Calculated properties

[r2SCAN+D4] ordered GeSe0.75S0.25 (No. 2): theoretical band gap = 1.1 eV; vs observed: GeSe0.75S0.25 (alloy, Pnma): band gap 1.27 eV (nanostructure, diffuse reflectance)
[DFT-HSE06] Mg4MnSe5 (No. 82): theoretical band gap = 3.4 eV
[DFT-HSE06] ZnV3O7 (Pnma): theoretical band gap = 3.4 eV
[HSE06+D3] C6ON4 (No. 14): theoretical band gap = 6.1 eV
[DFT-r2SCAN] olivine-type Ca2SiSe4: theoretical band gap = 2.9 eV
[r2SCANh] CsSbTeO6 (No. 74): theoretical band gap = 2.6 eV
[G0W0 with spin-orbit coupling] gallium monosulfide (GaS) (No. 166): theoretical band gap = 2.6 eV; vs observed: GaS (3-layer polytype, R-3m): band gap 2.55 eV (film, room-temperature photoluminescence)
[G0W0 with spin-orbit coupling] Ti9GeO20 (C2/m): theoretical band gap = 3.4 eV